DFT results

vdW-DF-cx predicts that cristobalite-type BPO$_{4}$ has an atomic volume of 10.5 Å^3/atom. When it is measured, the volume is 10.38 Å³/atom (diffraction).
G0W0 from PBE gives AsI$_{3}$ in R$\bar{3}$, No. 148 (based on the r²SCAN-rVV10 crystal structure) a theoretical min. direct gap of 3.02 eV.
DFT-r2SCAN gives sodium beta-alumina (NaAl$_{11}$O$_{17}$) a cohesive energy of 6.29 eV atom⁻¹.
revPBE predicts that rock-salt FeO has an atomic volume of 10.0 Å^3/atom. Measurements on FeO (Fm-3m) find a volume of 10.12 Å³/atom (298 K, diffraction).
MS2 gives La$_{4}$Cu$_{6}$MnS$_{10}$ in P$\bar{1}$, No. 2 a net magnetic moment μ of 0.24 μB/atom.
B3LYP predicts that 1T-ZrS$_{2}$ (remark: it relaxed far from the starting structure) has a theoretical band-gap energy of 2.59 eV. Experiment gives it a band gap of 1.82 eV.
vdW-DF2 gives B2 ScPt a lattice parameter a of 3.379 Å. In the lab, ScPt (Pm-3m) shows a = 3.27 Å (CsCl type).
HSEsol gives chalcopyrite CuGaSe$_{2}$ a lattice parameter a of 5.576 Å and a lattice parameter c of 10.998 Å. In experiments on CuGaSe2 (I-42d), a = 5.613, c = 11.022 Å (chalcopyrite, powder XRD).
DFT-PBEsol gives B2 HoRh (remark: 4f moments left out) a Rh spin magnetic moment m$_{s}$ of 0.00 Bohr magnetons.
HSE06+D3 predicts that Mn$_{4}$Nb$_{2}$O$_{9}$ in P$\bar{3}$c1, No. 165 (remark: D3 may have made this false) has a theoretical band-gap energy of 3.54 eV.
revTPSS predicts that C15 ZrFe$_{2}$ in Fd$\bar{3}$m, No. 227 has a second-order elastic constant C$_{33}$ of 250 GPa, a second-order elastic constant C$_{44}$ of 96.2 GPa and a second-order elastic constant C$_{66}$ of 96.2 GPa.
vdW-DF2 gives Ta$_{2}$NiS$_{5}$ in Cmcm, No. 63 a lattice parameter a of 3.539 Å, a unit-cell parameter b of 12.611 Å and a lattice parameter c of 15.617 Å. As measured, it has a = 3.415, b = 12.146, c = 15.097 Å (orthorhombic, earlier experimental structure determination, on the paper's own axes).
HSE06+D3 predicts that diamond cubic Si has a second-order elastic constant C$_{33}$ of 173 GPa, a second-order elastic constant C$_{44}$ of 84.0 GPa and a second-order elastic constant C$_{66}$ of 84.0 GPa. In experiments on it, the C33 is 165.7 GPa (single crystal, literature standard; sample axes, axes 1 and 2 not cube axes) and the C44 is 80 GPa (cubic).
BEEF-vdW predicts that LiClO4 in Pnma has an atomic volume of 12.8 Å^3/atom. In the lab, it shows a volume of 12.05 Å³/atom (diffraction).
rVV10 predicts that cubic perovskite TlMnCl3 in Pm-3m has a ΔE$_{f}$ of -1.24 eV atom⁻¹.
r2SCAN0 predicts that orthorhombic LaFeO3 in Pnma (on the r2SCAN+U structure) has a theoretical band-gap energy of 5.09 eV.
DFT-HSE06 gives Rb$_{3}$Ta$_{2}$AsS$_{11}$ in Cc, No. 9 a theoretical band-gap energy of 2.85 eV. Experimentally, it has an optical gap of 2.21 eV (powder, electronic absorption spectroscopy).
BEEF-vdW predicts that Cs$_{2}$W$_{3}$O$_{9}$(TeO$_{3}$) in P6$_{3}$, No. 173 has a second-order elastic constant C$_{33}$ of 35.9 GPa, a second-order elastic constant C$_{44}$ of 16.8 GPa and a second-order elastic constant C$_{66}$ of 34.8 GPa.
r2SCAN-L predicts that Ag2Nb(S2)(P2S6) in Pnma has an atomic volume of 21.7 Å^3/atom. In the lab, it shows a volume of 20.92 Å³/atom (diffraction).
DFT-HSE06 predicts that KInSe$_{2}$ in C2/c, No. 15 has a theoretical min. direct gap of 2.50 eV. When KInSe2 (C2/c) is measured, the band gap is 2.71 eV (film, UV/visible spectroscopy).
DD-RSH-CAM with spin-orbit coupling predicts that layered perovskite La$_{2}$Ti$_{2}$O$_{7}$ in P2$_{1}$, No. 4 (r²SCAN-relaxed geometry) has a theoretical band-gap energy of 5.60 eV. As measured, La2Ti2O7 (P21) has a band gap of 3.8 eV (monoclinic perovskite).
PBE0 predicts that PbCu$_{2}$O$_{2}$ in C2/c, No. 15 (r²SCAN-relaxed geometry) has a theoretical min. direct gap of 2.42 eV. In experiments on PbCu2O2 (C2/c), the band gap is 1.7 eV (powder, optical measurement).
rev-vdW-DF2 gives CsDyCdSe$_{3}$ in Cmcm, No. 63 a lattice parameter a of 4.246 Å, a unit-cell parameter b of 15.851 Å and a lattice parameter c of 11.052 Å. Experimentally, it has a = 4.242, b = 15.827, c = 11.083 Å (153 K, diffraction, on the paper's own axes).
HSEsol gives gaspéite (NiCO$_{3}$) a Ni spin magnetic moment m$_{s}$ of 1.72 Bohr magnetons. Experiment gives NiCO3 (R-3c) an ordered moment of 1.9 μB (for Ni, at 4.5 K, by neutron diffraction, on a powder).
DFT-r2SCAN gives orthorhombic Ag$_{8}$SiS$_{6}$ (remark: it relaxed far from the starting structure) a ΔE$_{f}$ of -0.30 eV atom⁻¹.
BEEF-vdW predicts that K2SO4 in Pnma has a lattice parameter a of 7.661 Å, a unit-cell parameter b of 5.907 Å and a lattice parameter c of 10.321 Å. As measured, it has a = 7.478, b = 5.77, c = 10.071 Å (296 K, diffraction, on the paper's own axes).
r2SCAN, corrected for spin-orbit coupling predicts that tetragonal FeTe in P4/nmm has a ΔE$_{f}$ of -0.13 eV atom⁻¹.
BLYP predicts that rock-salt BaTe in Fm$\bar{3}$m, No. 225 has an atomic volume of 46.7 Å^3/atom. When it is measured, the volume is 42.62 Å³/atom (diffraction).
optB88-vdW predicts that AlB2-type ScB$_{2}$ has a lattice parameter a of 3.139 Å and a lattice parameter c of 3.526 Å. In the lab, it shows a = 3.146, c = 3.517 Å (AlB2 type).
PBE0 gives Cs$_{3}$Bi$_{2}$Br$_{9}$ in P$\bar{3}$m1, No. 164 a theoretical min. direct gap of 3.98 eV. Measurements on it find a band gap of 2.56 eV (undoped).
r2SCANh gives SrMgSnSe$_{4}$ in Fdd2, No. 43 (based on the r²SCAN-rVV10 crystal structure) a theoretical min. direct gap of 2.97 eV.
optB86b-vdW predicts that KAg2SbS4 in I-42m has a lattice parameter a of 6.874 Å and a lattice parameter c of 8.422 Å. When it is measured, a = 6.886, c = 8.438 Å (diffraction).